Simulation summary

ZnAs2Te (space group R3m) | BEEF-vdW | VRH shear modulus G: 20.87 GPa | VRH Young's modulus: 52.93 GPa | elastic stiffness coefficient c11: 74.25 GPa | elastic stiffness coefficient c12: 33.17 GPa | elastic stiffness coefficient c13: 18.86 GPa
K2CaSe2 (space group P-3m1), -0.8% (10-10) biaxial strain | PBEsol+D3(BJ) (remark: doubtful) | hole effective mass (harmonic mean over directions): 2.312 m0
FrK2NbO4 (space group I-42m) | HSE06 hybrid DFT | formation energy from the elements: -2.22 eV atom⁻¹
CoMnSi (space group Cm) | GGA-PBEsol (remark: not the ground state; doubtful) | D(E) averaged from about 0.4 eV below to about 0.4 eV above EF: 0.751 states/eV per atom | maximum site-projected spin moment: 2.612 μB; vs measured: CoMnSi (Pnma): ordered moment 2.2 μB (powder, for Mn, neutron diffraction)
AlIn4PAs4 (space group Cm), +2% (001) biaxial strain | SevenNet-l3i5+D3(BJ) (machine-learned potential) | cell volume per atom: 27.2 Å³/atom
Ni2Fe5Mn (space group P4/mmm) | GGA-PBEsol | cell volume per atom: 11.0 Å³/atom
NaTlMnH6 (space group F-43m) | GGA-PBEsol (remark: not the ground state) | volumetric mass density: 4.585 g/cm3 | average nearest-neighbor distance: 1.868 Å | unit-cell parameter a: 7.475 Å | avg. NN distance at the Tl site (12 neighbors): 2.653 Å
GeH4 (space group I-43m) | DFT-LDA | calculated minimum vertical band gap: 5.627 eV
GaFe6Ge (space group P4/mmm), +1.5% (001) biaxial strain | GGA-PBEsol | net magnetic moment μ: 1.67 Bohr magnetons per atom
Mo3Nb (space group Cmcm) | PET-OMat-S (machine-learned potential) | VRH shear modulus G: 91.07 GPa | VRH Young's modulus: 241.5 GPa | Hill-averaged Poisson ratio: 0.326 | polycrystalline longitudinal sound velocity: 6.036 km s⁻¹ | vt (polycrystal): 3.069 km s⁻¹ | θD from the mean sound velocity: 403.5 K
W4C3 (space group R-3m) | GGA-PBEsol | formation energy from the elements: 0.11 eV atom⁻¹
Au3YO6 (space group C2/m) | r2SCAN meta-GGA | formation energy from the elements: -1.17 eV atom⁻¹
K2Ga2As3 (space group P21/c), +1.5% uniaxial strain along [100] | GGA-PBEsol | cell volume per atom: 25.9 Å³/atom; vs measured: unstrained K2Ga2As3 (P21/c): volume 25.95 Å³/atom (diffraction)
Sn2Mn (space group P4/mmm) | TM (remark: not the ground state) | cell volume per atom: 21.5 Å³/atom; vs measured: Sn2Mn (I4/mcm): volume 19.94 Å³/atom (157 K, diffraction)
RbKCdO2 (space group I4mm) | mBEEF | electron effective mass: 0.74 m0
scheelite-type WBaO4 (space group I41/a), uniaxial strain ε = -1.2% along [001] | HSE06 hybrid DFT | cell volume per atom: 16.9 Å³/atom
Ca3IrO6 (space group Fm-3m) | GGA-PBEsol (remark: doubtful: two programs disagree under PBEsol) | D(E) averaged from about 0.2 eV below to about 0.2 eV above EF: 0.564 states/eV per atom
Ca2Sn4BiSb3 (space group Pm), at 4 GPa | GGA-PBEsol | cell volume per atom: 25.3 Å³/atom
normal spinel TiMg2O4 (space group Fd-3m) | GGA-PBEsol | static εr: 9.8; vs measured: static permittivity 16 (ceramic)
Al3InN2Sb2 (space group Cmm2) | PET-OMAD-S (machine-learned potential) | cell volume per atom: 19.3 Å³/atom
GaZnScO4 (space group R3m), (0001) biaxial strain, ε∥ = +2.4%, ε⊥ = 0 | r2SCAN meta-GGA | total energy per atom referenced to zero strain: 16.00 meV per atom | average of the two in-plane principal stresses (tension taken as positive): 9.154 GPa
YNbS4 (space group I41/a) | GW (G₀W₀@r2SCAN) | calculated minimum vertical band gap: 1.935 eV
Al3LaMg4 (space group P4/mmm) | r2SCAN meta-GGA | D(E) averaged from about 0.2 eV below to about 0.2 eV above EF: 0.362 states/eV per atom | VRH shear modulus G: 31.97 GPa | VRH Young's modulus: 78.94 GPa | elastic stiffness coefficient c11: 86.79 GPa | elastic stiffness coefficient c12: 30.37 GPa | elastic stiffness coefficient c13: 30.80 GPa
Sc2PBi (space group P63/mmc) | r2SCAN meta-GGA | elastic stiffness coefficient c33: 127.4 GPa | elastic stiffness coefficient c44: 65.95 GPa | Hill-averaged Poisson ratio: 0.288 | polycrystalline longitudinal sound velocity: 4.672 km s⁻¹ | vt (polycrystal): 2.548 km s⁻¹ | θD from the mean sound velocity: 299.1 K